PET-MAD-S 1.6 (machine-learned potential) gives InAl₂Ga₂As₅ (Imm2, orthorhombic) a volume per atom of 24 Å³ per atom. r2SCAN meta-GGA predicts that FeCo₄Ge₃ (P4/mmm, tetragonal) has a volume per atom of 12 Å³ per atom. DFT (PBEsol) predicts that AlRhPdZn (Imm2) has a volume per atom of 13 Å³ per atom. DFT (PBEsol) gives SrPo (Fm-3m, cubic) a volume per atom of 39 Å³ per atom. When it is measured, the volume is 39.23 Å³/atom (diffraction).